formula & space group & system & theory & remark & result & measured \\
\hline
BaTiRuO6 & P-31m & at 3 GPa & PBEsol+DMFT & - & largest screened d-shell local moment in the paramagnetic phase 0.398 μ_B; max. instantaneous d moment 1.718 μ_B; quasiparticle mass enhancement 1.082 & - \\
rhombohedral NiTi$_{3}$S$_{6}$ & R$\bar{3}$ & -0.8% (0001) biaxial strain & GFN1-xTB (tight binding) & doubtful: it relaxed to a cell whose proportions differ from the given one's by over 8% & volume 17.0 Å^3/atom & unstrained NiTi3S6 (R-3): volume = 16.95 Å³/atom (diffraction) \\
monoclinic SnBaO$_{3}$ & P2$_{1}$/m & - & LDA & - & conduction-band effective mass 0.44 m_e & SnBaO3 (phase not stated): electron mass = 0.19 m_e (film, La-doped, extrapolated to conduction band minimum, IR spectroscopy and ellipsometry) \\
cubic Ta$_{3}$ZrC$_{4}$ & Pm$\bar{3}$m & - & LDA & doubtful: it includes the strain energy of another functional's geometry & formation energy from the elements -0.75 eV per atom & - \\
cubic InCo$_{2}$Mn & Fm$\bar{3}$m & - & optB88-vdW & - & formation energy from the elements 0.08 eV per atom & - \\
rhombohedral CdSe & R$\bar{3}$m & - & LDA & - & reciprocal of the direction-averaged inverse hole effective mass 0.571 m_e & CdSe (P63mc): hole mass = 0.6 m_e (density-of-states) \\
monoclinic CdSn$_{5}$Te$_{6}$ & C2/m & +2% [010] uniaxial strain & SG4 & - & E(ε) − E(0) 1.540 meV per atom; uniaxial stress (tension positive) 0.830 GPa & - \\
trigonal Zn$_{3}$Cd$_{3}$SSe$_{5}$ & P3m1 & - & vdW-DF-cx & - & volume 25.6 Å^3/atom & - \\
trigonal PtRu$_{7}$W$_{2}$ & P3m1 & - & r2SCAN & - & theoretical electronic band gap 0.00 eV & - \\
cubic Au$_{3}$V & Pm$\bar{3}$m & using the VPt$_{3}$ cell parameters & MACE-MPA-0 (machine-learned potential) & - & bulk modulus B 275 GPa & - \\
rhombohedral MoY$_{6}$O$_{12}$ & R$\bar{3}$ & - & r2SCAN & - & formation energy from the elements -3.57 eV per atom & - \\
HfPdCo & I4mm & - & PBEsol & - & frequency of the lowest Γ-point optical mode (negative values denote imaginary frequencies) 123.4 1/cm & - \\